With r²SCAN, we obtain for orthorhombic TaTiW (Imma) (keeping the ZrTiW lattice) a bulk resistivity at room temperature of 56 uOhm cm.

With r²SCAN, we obtain for orthorhombic YLaSi2 (Pmc21) (keeping the CaLaSi2 lattice) a bulk resistivity at room temperature of 56 uOhm cm.

Calculations on tetragonal Pd2Au (I4/mmm) with PBEsol yield a bulk resistivity at room temperature of 7 uOhm cm.

With PBEsol, we obtain for orthorhombic ScHfB4 (Immm) a bulk resistivity at room temperature of 6 uOhm cm.

Calculations on cubic TaW2Ru (F-43m) with r²SCAN yield a bulk resistivity at room temperature of 33 uOhm cm.

Calculations on orthorhombic V3TiC4 (Cmmm) with PBEsol yield a bulk resistivity at room temperature of 32 uOhm cm.

Calculations on tetragonal Zr3CuZn2 (P4mm) with r²SCAN yield a bulk resistivity at room temperature of 59 uOhm cm.

Calculations on ScPd2Ga (P63/mmc) with PBEsol yield a bulk resistivity at room temperature of 23 uOhm cm.

Calculations on orthorhombic PtGeTe (Pmn21) with r²SCAN (remark: doubtful) yield a bulk resistivity at room temperature of 20 uOhm cm.

Calculations on trigonal NbTi2C2N (P3m1) (keeping the HfTi2C2N lattice) with r²SCAN yield a bulk resistivity at room temperature of 41 uOhm cm.

Calculations on NiWP2 (P63/mmc) with r²SCAN yield a bulk resistivity at room temperature of 23 uOhm cm.

Calculations on Hf2Nb2CN3 (P-3m1) with PBEsol yield a bulk resistivity at room temperature of 42 uOhm cm.

With PBEsol, we obtain for CuAgSn (P4/nmm) a bulk resistivity at room temperature of 8 uOhm cm.

Calculations on AlB2-type TaB2 with PBEsol (remark: doubtful: two programs disagree under PBEsol) yield a bulk resistivity at room temperature of 10 uOhm cm. In the lab, TaB2 (P6/mmm) shows a resistivity of 14 μΩ cm (295 K, handbook value).

Calculations on tetragonal LaRhGe (P4/nmm) with r²SCAN (remark: doubtful) yield a bulk resistivity at room temperature of 75 uOhm cm.

With r²SCAN, we obtain for orthorhombic Ru4Al3Ge (Pmmm) a bulk resistivity at room temperature of 8 uOhm cm.

Calculations on tetragonal YAu2Al2 (I4/mmm) with r²SCAN yield a bulk resistivity at room temperature of 16 uOhm cm.

Calculations on tetragonal MoCuAl (P4/nmm) with PBEsol yield a bulk resistivity at room temperature of 24 uOhm cm.

With PBEsol, we obtain for cubic Ag7Pt (Fm-3m) (keeping the Rh7Pt lattice) a bulk resistivity at room temperature of 1 uOhm cm.

Calculations on tetragonal BaZn4Ge2Si (P4/mmm) with r²SCAN yield a bulk resistivity at room temperature of 44 uOhm cm.

Calculations on Zr4SnPN2 (P-6m2) with PBEsol yield a bulk resistivity at room temperature of 20 uOhm cm.

Calculations on cubic MgTiCuPt (F-43m) with r²SCAN yield a bulk resistivity at room temperature of 39 uOhm cm.

Calculations on trigonal Mo3Cu2Al3 (P3m1) (keeping the Ta3Cu2Al3 lattice) with r²SCAN yield a bulk resistivity at room temperature of 122 uOhm cm.

With PBEsol, we obtain for trigonal V4CN (P-3m1) a bulk resistivity at room temperature of 19 uOhm cm.

Calculations on Ir2Ag (I4/mmm) with r²SCAN yield a bulk resistivity at room temperature of 11 uOhm cm.

With r²SCAN, we obtain for Y3Si2 (P4/mbm) a bulk resistivity at room temperature of 93 uOhm cm.

Calculations on hexagonal Mg3ZnGa2Al3 (P-62m) with r²SCAN yield a bulk resistivity at room temperature of 13 uOhm cm.

Calculations on PdAg (P-6m2) with PBEsol yield a bulk resistivity at room temperature of 3 uOhm cm.

Calculations on rhombohedral PtAu (R-3m) with PBEsol yield a bulk resistivity at room temperature of 4 uOhm cm. Measurements on Au0.5Pt0.5 (alloy) find a resistivity of 43.5 μΩ cm (quenched single-phase solid solution, approximate maximum near 50% Au).

With r²SCAN, we obtain for tetragonal TaW2Nb2 (I4/mmm) a bulk resistivity at room temperature of 11 uOhm cm.

With PBEsol, we obtain for cubic CoAlSi (F-43m) a bulk resistivity at room temperature of 16 uOhm cm.

With PBEsol, we obtain for trigonal ZrTa2Mo6 (P-31m) a bulk resistivity at room temperature of 7 uOhm cm.